r2SCAN+rVV10 with HSE06 band edges predicts that the Ti3AlN(111)/ZnO(11-20) interface (remark: this method failed a lab check: a barrier's change between two metals on one substrate) has an n-type Schottky barrier height of -0.0645 eV and a p-type Schottky barrier height of 2.59 eV.

HSE06 with spin–orbit coupling predicts that the InxGa1−xAs (x = 0.3125)/In0.125Al0.875As0.25P0.75 heterojunction on a (001) In0.25Ga0.75As substrate has a conduction band offset E_c(In0.125Al0.875As0.25P0.75) − E_c(In0.3125Ga0.6875As) of 0.294 eV, a valence band offset E_v(In0.3125Ga0.6875As) − E_v(In0.125Al0.875As0.25P0.75) of 0.639 eV, a theoretical band gap of In0.3125Ga0.6875As of 0.809 eV and a theoretical band gap of In0.125Al0.875As0.25P0.75 of 1.74 eV.

r²SCAN gives NaCa2IO6 (P21/c) a formation energy per atom of -1.98 eV per atom.

r²SCAN gives Cu3Si (P63/mmc) a net magnetic moment μ of 0.00 μ_B/atom.

r2SCAN+rVV10 gives Fm-3m KBr(110) on Fddd Sc2S3(001) a work of interfacial separation of 0.503 J/m2, a shortest film–substrate distance of 2.78 Å and an interfacial dipole of -1.57 eV.

r2SCAN+rVV10 with HSE06 band edges predicts that Pm-3m KMgF3(100) on P41212 MgAs4(101) has a valence band offset E_v(KMgF3) − E_v(MgAs4) of -5.55 eV and a conduction band offset E_c(KMgF3) − E_c(MgAs4) of 2.85 eV.

HSE06 with spin–orbit coupling gives the InAs/InxAl1−xSb (x = 0.25) heterojunction on a (001) InAs substrate a conduction band offset E_c(In0.25Al0.75Sb) − E_c(InAs) of 1.35 eV, a valence band offset E_v(InAs) − E_v(In0.25Al0.75Sb) of -0.426 eV, a theoretical band gap of InAs of 0.300 eV and a theoretical band gap of In0.25Al0.75Sb of 1.23 eV.

r2SCAN with hybrid band edges gives amorphous Ga0.8Zr0.2O1.6 on GaN (remark: a learned potential made the glass) a ΔE_v (barrier for holes) of 1.28 eV.

r2SCAN+rVV10 gives InSe(0001) (P63/mmc) covered by SrF2(111), fit 2 a work of interfacial separation of 0.205 J/m2, a shortest film–substrate distance of 3.01 Å and an interfacial dipole of 0.102 eV.

r2SCAN+rVV10 predicts that MoS2 monolayer/Rh(100) has an unrelaxed work of separation W_sep of 1.90 J/m2, an interface distance d of 2.17 Å, a contact work function of 5.20 eV and a ΔE_vac on adding the sheet of -0.172 eV.

In experiments on O2Si (amorphous, fused silica), the bulk modulus is 36.6 GPa. r²SCAN gives O2Si (I-43m, cubic) a bulk modulus B_0 of 20 GPa.

r2SCAN+rVV10 gives MnNTa (P4/nmm, tetragonal) (partner: MgO(001)) a r2SCAN+rVV10 work of adhesion to MgO(001) of 2.03 J/m2, a ratio of work of adhesion to work of cohesion for the interface with MgO(001) (DFT, r2SCAN+rVV10) of 0.68 and an interfacial energy with MgO(001) (r2SCAN+rVV10) of 0.72 J/m2.

r²SCAN gives the (110) surface of T2-Ta5SiB2 (I4/mcm) a γ_surf of 3.26 J/m2.

r2SCAN+rVV10 gives MgAs4(101) covered by NaCl(100) a work of interfacial separation of 0.344 J/m2, a shortest film–substrate distance of 2.49 Å and an interfacial dipole of -1.03 eV.

r2SCAN+rVV10 predicts that Te2O5(100) covered by hexagonal BN(0001) has a work of interfacial separation of 0.172 J/m2, a shortest film–substrate distance of 2.57 Å and an interfacial dipole of -0.528 eV.

As measured, BCr (Cmcm) has a volume of 8.55 Å³/atom (diffraction). r²SCAN gives orthorhombic BCr an atomic volume of 8.3 Å³ per atom.

r2SCAN+rVV10 with HSE06 band edges gives Zn2PN3(100) grown on hexagonal GaN(10-10) a valence band offset E_v(Zn2PN3) − E_v(GaN) of 0.148 eV and a conduction band offset E_c(Zn2PN3) − E_c(GaN) of 1.16 eV.

r2SCAN+rVV10 with HSE06 band edges gives LiF(100) grown on LiBr(100) a valence band offset E_v(LiF) − E_v(LiBr) of -3.86 eV and a conduction band offset E_c(LiF) − E_c(LiBr) of 1.85 eV.

r2SCAN+rVV10 gives Ti3InN(100) covered by WC(10-10) a work of interfacial separation of 5.27 J/m2, a shortest film–substrate distance of 2.18 Å and a work function of WC minus that of Ti3InN of 1.68 eV.

r2SCAN+rVV10 gives InNbO4(110) covered by rhombohedral LaAlO3(11-20) a work of interfacial separation of 1.99 J/m2, a shortest film–substrate distance of 1.92 Å and an interfacial dipole of 0.275 eV.

r2SCAN+rVV10 predicts that Zn2V2O7(111) covered by MgF2(100) has a work of interfacial separation of 1.01 J/m2, a shortest film–substrate distance of 2.03 Å and an interfacial dipole of 0.523 eV.

r2SCAN+rVV10 predicts that Cmcm ScGe(001) on R3m Sb2TeSe2(0001) has a shortest film–substrate distance of 2.67 Å.

r2SCAN+rVV10 gives CsF(100) covered by TiN(100), fit 2 a shortest film–substrate distance of 2.13 Å and an interfacial dipole of 2.74 eV.

r2SCAN+rVV10 predicts that Pnnm Ti2Se(100) on F-43m BeS(110) (remark: this method failed a lab check: work of separation) has a work of interfacial separation of 1.66 J/m2.

r2SCAN+rVV10 predicts that GaS(0001) covered by SiTe2(0001) has a shortest film–substrate distance of 3.73 Å and an interfacial dipole of -0.0260 eV.

r2SCAN+rVV10 with HSE06 band edges predicts that YScO3(001) grown on PbZrO3(100) has a valence band offset E_v(YScO3) − E_v(PbZrO3) of -1.41 eV and a conduction band offset E_c(YScO3) − E_c(PbZrO3) of 1.36 eV.

r2SCAN+rVV10 gives SrSiO3(10-1) covered by SnS2(0001) a work of interfacial separation of 0.263 J/m2, a shortest film–substrate distance of 2.75 Å and an interfacial dipole of 0.139 eV.

r2SCAN+rVV10 with HSE06 band edges predicts that the IrO2(100)/YTaO4(001) interface (remark: this method failed a lab check: a barrier's change between two metals on one substrate) has an n-type Schottky barrier height of 2.63 eV and a p-type Schottky barrier height of 3.00 eV.

r2SCAN+rVV10 predicts that a TiAl(101) coating on YAlO3(100) (remark: this method failed a lab check: a work of adhesion's change between two substrates) has a work of separation (WoS) of 1.95 J/m2, a min(W_sep, 2γ_metal) of 1.95 J/m2 and a wetting angle of 92.8 °.

r2SCAN+rVV10 with HSE06 band edges gives the Cu3Al(021)/SrF2(111) interface (remark: this method failed a lab check: a barrier's change between two metals on one substrate) an n-type Schottky barrier height of 3.10 eV and a p-type Schottky barrier height of 5.97 eV.

r2SCAN+rVV10 gives SnO2(101) covered by Pd4Se(110), fit 2 (remark: this method failed a lab check: work of separation) a work of interfacial separation of 1.77 J/m2.

r2SCAN+rVV10 predicts that Ni2Ge(001) covered by CoSi2(110) has a work of interfacial separation of 4.13 J/m2, a shortest film–substrate distance of 2.23 Å and a work function of CoSi2 minus that of Ni2Ge of 0.296 eV.